Calculated properties

r2SCAN+U predicts that pseudobrookite-type ferrous dititanate has a volume of 11.6 Å³ per atom. In experiments on it, the volume is 11.62 Å³/atom (diffraction).
AFQMC on cohesion (against r2SCAN) gives Ba2InSbO6 [Fm-3m, no. 225] a correction by AFQMC to the cohesive energy of 0.00 eV per atom.
GW (G0W0@HSE06) predicts that magnesium pyrovanadate [C2/c, no. 15] (start: HSE06) has a calculated band gap of 6.04 eV.
r2SCAN+rVV10 predicts that Sr2OTe [P4/nmm] has a shear modulus of 21 GPa and a Young's modulus of 56 GPa.
r2SCAN meta-GGA predicts that SrAu3Ga2 [Pnma, no. 62] (no spin) has a density of 10.71 g/cm³, a cohesive energy of 3.52 eV/atom and a states at Fermi level of 0.386 per eV per atom.
r2SCAN+rVV10 predicts that Ga8BiSb7 [F-43m, no. 216] has a bulk modulus of 54 GPa.
r2SCAN meta-GGA predicts that D019 Ti3Ga has a bulk modulus of 125 GPa.
r2SCAN meta-GGA gives LiAgAl2Se4(110) [I-4, no. 82] a surface energy of 0.49 J/m².
HSE06 hybrid DFT predicts that chalcopyrite zinc silicon nitride has a calculated band gap of 4.59 eV.
r2SCAN meta-GGA predicts that hexagonal yttrium indate [P63cm, no. 185] has a formation energy of -2.86 eV per atom.
r2SCAN meta-GGA predicts that C15 YIr2 [Fd-3m] has a formation energy of -0.87 eV per atom. Experiment gives YIr2 (Fd-3m) a formation enthalpy of -178 kJ/mol (give or take 0.029, by direct-synthesis calorimetry).
r2SCAN meta-GGA predicts that Al4HfO8 [C2/m, no. 12] has a net magnetic moment of 0.00 μB per atom.
r2SCAN+rVV10 predicts that antimony monoiodide [C2/m, no. 12] has a formation energy of -0.22 eV per atom.
r2SCAN meta-GGA predicts that TaFeSi [Pnma, no. 62] has a volume of 13.6 Å³ per atom.
r2SCAN+U gives Na4CrO5 [P1, no. 1] a shear modulus of 16 GPa and a Young's modulus of 41 GPa.
r2SCAN meta-GGA gives Ba3Sc2O5Te [P4/mmm, no. 123] a volume of 19.1 Å³ per atom.
HSE06 hybrid DFT predicts that BaSi6ON8 [Imm2, no. 44] has a calculated least direct gap of 5.72 eV.
AFQMC on cohesion (with the RPA's size correction) gives ZnIn2GeN4 [I-42m, no. 121] a cohesive energy by AFQMC of 3.937 eV per atom and a share of the cohesive energy that comes from correlation of 55 %.
r2SCAN+U predicts that Mn2O(PO4) [C2/c] has a formation energy of -2.30 eV per atom.
r2SCAN, for one domain at 0 K predicts that half-Heusler ZrPtPb has a size of the longitudinal piezoelectric coefficient d along c of 0.0 pC/N.
r2SCAN meta-GGA predicts that Mn2Pd3Sn(010) [C2/m, no. 12] has a surface energy of 1.26 J/m².
r2SCAN meta-GGA gives calcium thiocyanate [C2/c, no. 15] a net magnetic moment of 0.00 μB per atom.
HSE06 hybrid DFT gives bismuth zirconate [Fd-3m, no. 227] a formation energy of -2.39 eV per atom.
r2SCAN meta-GGA gives ZrMnSi(112) [Pnma, no. 62] a surface energy of 2.00 J/m².
r2SCAN meta-GGA predicts that YMoB4 [P6/mmm] (no spin) has a formation energy of -0.55 eV per atom.
PBEsol+DMFT at 600 K with a fixed double counting, paramagnetic predicts that Zr2MoIn [P4/mmm, no. 123] has a paramagnet's gap by DMFT of 0.0 eV, a mass enhancement by DMFT of 1.04, an electronic heat capacity coefficient γ by DMFT, per formula unit of 6.1 mJ/(mol K²), an instantaneous local moment by DMFT of 1.7 μB and a lasting local moment by DMFT of 0.09 μB.
r2SCAN meta-GGA gives ZrSiO4 [I41/amd] a density of 4.63 g/cm³, an energy above competing phases of -40 meV/atom and a cohesive energy of 7.04 eV/atom. Experiment gives it a density of 4.6 g/cm³ (zircon, natural zircon sand grains).
the RPA on the volume (on r2SCAN's orbitals) predicts that In2Si2O7 [C2/m] has a volume by the RPA of 11.98 Å³ per atom. In experiments on it, the volume is 11.89 Å³/atom (300 K, diffraction).
r2SCAN meta-GGA gives the (11-20) surface of BaAl2H8 [R-3m] a surface energy of 0.17 J/m².
PBEsol+DMFT at 600 K with a fixed double counting predicts that dinickel germanide [P63/mmc, no. 194] has a magnetic ions' share of the states at the poorer edge of the gap by DMFT, taken as 0 if there is no gap or a wide band sets it of 0.00 %.
r2SCAN+U gives triiron tetraoxide [Cmcm, no. 63] a volume of 9.9 Å³ per atom. As measured, Fe3O4 (Fd-3m) has a volume of 10.57 Å³/atom (diffraction).
HSE06 hybrid DFT gives CsCoF6 [R-3m, no. 166] a net magnetic moment of 0.00 μB per atom.